Simulation summary

| crystal | symmetry | case | theory | remark | ionization potential [eV] | lab value |
|---|---|---|---|---|---|---|
| AlAs | - | thin (10-10)-oriented layer, ≈14-Å-thick layer | hybrid DFT (HSE06) | - | 5.81 | - |
| LiMgN | P42/mmc | (101) surface, 5.8 Å film | DFT (PBEsol) | - | 3.30 | - |
| InGaSb2 | P3m1, no. 156 | (11-20) facet, 6.7 Å thick film | WC | - | 4.81 | - |
| wurtzite ZnTe | P63mc, no. 186 | (11-20) facet, 10.7 Å thick film | HSE06@PBE | - | 5.75 | ZnTe (cubic): ionisation energy 5.76 eV (298 K, photoelectric threshold) |
| PbSnSTe | Pmmn | (100) surface, 4.4 Å film | DFT (r2SCAN) | - | 4.48 | - |
| TlGaTe2 | I4/mcm, no. 140 | (101) facet, 7.9 Å thick film | HSE06@PBE | - | 5.00 | - |
| chalcopyrite CdGeAs2 | I-42d | (110) surface, 8.4 Å film | PBE+D3(BJ) | - | 4.93 | - |
| Mo3Se2S4 | - | point defect S_Se^{×} in a sheet, cell size N_atoms = 36 | vdW-DF2 | doubtful | 5.92 | - |
| MgZnO2 | R-3m, no. 166 | (10-10) facet, 5.2 Å thick film | rev-vdW-DF2 | - | 4.24 | - |
| wurtzite CdSe | P63mc | (10-10) surface, 14.9 Å film | WC | - | 5.74 | CdSe (P63mc): ionisation energy 6.6 eV (photoemission threshold) |
| InNbO4 | P2/c, no. 13 | (001) facet, 7.8 Å thick film | DFT (PBE) | - | 6.55 | - |
| AlBAs2 | R3m, no. 160 | (11-20) facet, 9.2 Å thick film | DFT (PBEsol) | - | 4.93 | - |
| GaAl2Sb3 | Imm2, no. 44 | (010) facet, 19.6 Å thick film | DFT-LDA | - | 4.74 | - |
| InGaN2 | Pmn21, no. 31 | (100) facet, 10.2 Å thick film | SCAN | - | 5.71 | - |
| InBNP | R3m, no. 160 | (11-20) facet, 6.8 Å thick film | hybrid DFT (HSE06) | - | 5.33 | - |
| r-BN | R3m, no. 160 | free-standing 2D crystal, layer count 4 | r²SCAN+rVV10 | doubtful | 6.09 | - |
| GeSc2SeTe3 | Imm2, no. 44 | (010) facet, 8.6 Å thick film | DFT-LDA | - | 4.62 | - |
| BaSrCl4 | P4/mmm, no. 123 | (101) facet, 4.1 Å thick film | DFT (r2SCAN) | - | 7.33 | - |
| Ga2AsSb | - | thin (11-20)-oriented layer, roughly 8 Å in thickness, a {110} face of the cubic parent, outermost arsenic substituted with phosphorus | DFT (PBEsol) | - | 4.82 | - |
| Ga2TeSe | P3m1, no. 156 | free-standing 2D crystal, layer count 3 | DFT-LDA | doubtful | 5.32 | - |
| ZnSiN2 | R-3m, no. 166 | (11-20) facet, 7.1 Å thick film | DFT (PBEsol) | - | 4.61 | - |
| 4H-SiC | P63mc | (10-10) surface, 5.4 Å film, hydrogen-capped | PBE+D3 | - | 5.10 | - |
| 2H-CuGaO2 | P63/mmc, no. 194 | (10-10) facet, 10.2 Å thick film | DFT (PBEsol) | - | 5.00 | - |
| Ge3SSeTe | Cm | (010) surface, 10.0 Å film | PW91 | - | 5.04 | - |
| WMoO6 | Pmn21 | sheet, 2 layers | HSE06@PBE | - | 9.29 | - |
| SiO2 | Pna21 | (010) surface, 10.6 Å film | revPBE | - | 7.90 | SiO2 (amorphous): ionisation energy 9.4 eV |
| Li3Bi | P63/mmc | (0001) surface, 8.5 Å film | SCAN | - | 3.09 | Li3Bi (Fm-3m): ionisation energy 3.6 eV (photoemissive threshold) |
| SnSSe | C2/m | sheet, 2 layers | PBEsol+D3(BJ) | - | 6.15 | - |
| hexagonal-diamond Ge | P63/mmc | (10-10) surface, 10.4 Å film, hydrogen-capped | WC | - | 4.21 | - |
| rutile TiO2 | - | (100) facet, 11.5 Å thick film | DFT (PBE) | - | 7.63 | TiO2 (P42/mnm): ionisation energy 7.57 eV (single crystal, (001) face, UPS work function plus XPS valence-band edge) |
| SnSb2Te4 | R-3m, no. 166 | free-standing 2D crystal, 1-layer slab | DFT-LDA | - | 5.24 | - |
| WS2 | P63/mmc, no. 194 | free-standing 2D crystal, 1-layer slab | hybrid DFT (HSE06) | - | 6.06 | WS2 (R3m): ionisation energy 5.74 eV (film, 1 layer) |